Simulation summary

TiO2(B) [C2/m], +1.6% biaxial strain in the (001) plane; AM05; theoretical smallest direct gap: 2.860 eV [experiment: unstrained TiO2 (anatase, I41/amd): smallest direct gap 3.98 eV (experiment quoted from earlier work)]
CdBeSeTe [P3m1]; PBEsol; density: 5.476 g/cc; average nearest-neighbor distance: 2.456 angstrom; lattice parameter a: 4.060 angstrom; c: 6.968 angstrom; average Be-site bond length (4 nearest neighbors): 2.416 angstrom
tetragonal ordered AlP0.5Sb0.5 [P-4m2, No. 115]; PBEsol; mean atomic volume: 24.4 Å³ per atom
cubic Cs2HgBiF6 [Fm-3m, No. 225], pressure: 4 GPa; PBEsol; lattice parameter a: 9.298 angstrom; density: 6.522 g/cc; average nearest-neighbor distance: 2.452 angstrom; shortest Cs–neighbor distance in the first coordination shell: 3.289 angstrom; largest Cs–ligand distance in the first coordination shell: 3.289 angstrom; relative volume change: -8.229 %
C36 NbCo2 [P63/mmc, No. 194], +2.4% [1-100] uniaxial strain; LDA; near-Fermi-level density of states (DOS, window half-width ≈ 0.4 eV): 1.531 states/eV per atom
ThSbTe [P4/nmm], +1.5% biaxial strain in the (001) plane; PBEsol; theoretical VBM–CBM gap: 0.00 eV
Bi2As2Se3TeS2, sheet, on the lattice of Bi2Sb2Se3TeS2; PBEsol; EA: 5.44 eV
trigonal LaInO3 [P3m1, No. 156]; PW91 (remark: doubtful); hole effective mass (harmonic mean over directions): 1.740 m_0
rhombohedral InFeO3 [R32, No. 155], +1.5% [0001] uniaxial strain; PBE; mean atomic volume: 11.8 Å³ per atom [experiment: unstrained InFeO3 (P63/mmc): volume 11.67 Å³/atom (296 K, diffraction)]
γ-TiAl [P4/mmm, No. 123], pressure: 9 GPa; EAM (force field); mean atomic volume: 15.8 Å³ per atom
rhombohedral ScInGa2O6 [R3, No. 146], ε_biax = -1.5% in the (0001) plane; PBEsol (remark: doubtful); hole effective mass (harmonic mean over directions): 2.049 m_0
orthorhombic ordered Ta0.5Nb0.5P [Imm2, No. 44], Imm2-type order, 33% pairs of dissimilar atoms; r²SCAN; energy relative to the Imm2 ordering with 17% unlike pairs: -0.511 meV/atom
trigonal ordered W0.5Mo0.5N [P3m1, No. 156]; PBE; mean atomic volume: 10.2 Å³ per atom
hcp Mg [P63/mmc, No. 194], pressure: 6 GPa; revTPSS; mean atomic volume: 20.0 Å³ per atom [experiment: Mg (P63/mmc) at ambient pressure: volume 23.24 Å³/atom (diffraction)]
tetragonal TiWO5 [I4mm, No. 107]; PBEsol (remark: doubtful); electron band mass: 0.37 m_0
tetragonal ZrO2 [P42/nmc, No. 137], -1% [100] uniaxial strain; PBEsol; c: 5.181 angstrom; density: 6.165 g/cc; average nearest-neighbor distance: 2.072 angstrom; shortest O–neighbor distance in the first coordination shell: 2.068 angstrom; largest O–ligand distance in the first coordination shell: 2.082 angstrom; mean lateral strain ε_lat: 0.345 % [experiment: unstrained ZrO2 (P42/nmc): a = 3.599, c = 5.159 Å (powder X-ray diffraction); unstrained ZrO2 (tetragonal, P42/nmc): density 6.1 g/cm³]
orthorhombic InSn [Cmme, No. 67], ε_biax = -3% in the (100) plane; PBE; mean atomic volume: 27.6 Å³ per atom
monoclinic Si4CGe3 [Pm, No. 6], +2.4% [001] uniaxial strain; PBE; mean atomic volume: 19.2 Å³ per atom
1T-PtSe2, pressure: 1 GPa; PBE+D3(BJ); softest optical mode frequency at q = 0 (negative if unstable): 160.0 cm⁻¹
orthorhombic HfP2S6 [Fdd2, No. 43], ε_biax = -1% in the (001) plane; r²SCAN (remark: doubtful); electron band mass: 1.94 m_0
Li3AgCl4 [R-3m]; PBEsol; formation energy per atom: -1.50 eV/atom
hexagonal Y2O3 [P-3m1, No. 164], ε_biax = +0.5% in the (0001) plane; PBE; electron band mass: 0.81 m_0
orthorhombic Ba2FeVO6 [Pmm2, No. 25], -4.5% equibiaxial strain in (100), other strain components zero; PBEsol (remark: doubtful); energy difference ΔE with respect to the unstrained lattice: 36.63 meV/atom
cubic CaTi2GeO6 [Fm-3m, No. 225], pressure: 9 GPa; PBEsol; softest optical mode frequency at q = 0 (negative if unstable): -248.6 cm⁻¹
In4C3N [Pm-3m]; PBEsol; density: 7.952 g/cc; average nearest-neighbor distance: 2.369 angstrom; lattice parameter a: 4.738 angstrom; average In-site bond length (6 nearest neighbors): 2.369 angstrom
chalcopyrite AgAlTe2, +1.5% [100] uniaxial strain; PET-OMAD-S (machine-learned potential); energy difference ΔE with respect to the unstrained lattice: 0.632 meV/atom; longitudinal stress in uniaxial tension (+) or compression (−): 0.444 GPa
InPbTe [R-3m]; LDA; softest optical mode frequency at q = 0 (negative if unstable): 16.78 cm⁻¹
BiSbSTe2 [Cm], -0.8% biaxial strain in the (100) plane; PET-OMat-S+D3(BJ) (machine-learned potential); energy difference ΔE with respect to the unstrained lattice: 0.666 meV/atom; average in-plane stress (σxx + σyy)/2 (tensile > 0): -0.435 GPa
monoclinic PtWSe4 [P2/m, No. 10], pressure: 1 GPa; rev-vdW-DF2; largest Se–ligand distance in the first coordination shell: 2.582 angstrom; relative volume change: -2.281 %
trigonal Au3Cu3Sn5In [P3m1, No. 156]; MACE-MPA-0 (machine-learned potential); formation energy per atom: -0.10 eV/atom
monoclinic InGaSe3 [C2/m, No. 12]; PBE; formation energy per atom: -0.45 eV/atom
orthorhombic W2MoO9 [Cmmm, No. 65], +1.6% equibiaxial strain in (100), other strain components zero; PBE (remark: doubtful); energy difference ΔE with respect to the unstrained lattice: 10.63 meV/atom